compound, symmetry, system, functional, result, measured
monoclinic Ir2FeNaO8, P2/c, -, hybrid DFT (HSE06), atomic volume 11.6 Å³ per atom, -
hexagonal InPdEr, P-62m, -, DFT-PBE, heat of formation -0.81 eV per atom, -
IrSCl3, Cm, -, hybrid DFT (HSE06), calculated E_g^dir 3.29 eV, -
tetragonal BaB2Se4, I4/m, -, DFT (r2SCAN), net magnetic moment μ 0.00 Bohr magnetons per atom, -
Mo6SnS8 Chevrel phase, -, -, DFT (r2SCAN), net magnetic moment μ 0.00 Bohr magnetons per atom, -
hexagonal BePtLu, P6_3/mmc, -, DFT (r2SCAN), elastic shear modulus 30 GPa; Young's modulus E 84 GPa, -
CaZrBi, P4/nmm, -, DFT (r2SCAN), heat of formation -0.72 eV per atom, -
tetragonal GaTlSe2, I4/mcm, -, DFT (r2SCAN), net magnetic moment μ 0.00 Bohr magnetons per atom, -
TiNbTe4, P2/m, -, r2SCAN+rVV10, net magnetic moment μ 0.00 Bohr magnetons per atom, -
thiogallate-type SnHg2Se4, -, -, hybrid DFT (HSE06), atomic volume 29.2 Å³ per atom, volume 27.55 Å³/atom (diffraction)
orthorhombic CuLa, Pnma, -, DFT (r2SCAN), heat of formation -0.16 eV per atom, -
LiMn2AsO6, R3, -, r2SCAN+U, theoretical density 4.81 g/cm³; E_hull (compound itself excluded from the hull) 23 meV atom⁻¹, -
trigonal Ag2BaSe2, P-3m1, -, r2SCAN+rVV10, heat of formation -1.03 eV per atom, -
trigonal CoRb2Se2F, P-3m1, -, r2SCAN+rVV10, heat of formation -1.41 eV per atom, -
hexagonal WMnCl5, P-6, element: W, PBEsol+U+V (U and V by linear response), PBEsol+U+V max. site moment 4.35 μB, -
cubic SnPdScLi, F-43m, -, hybrid DFT (HSE06), calculated band gap 0.61 eV, -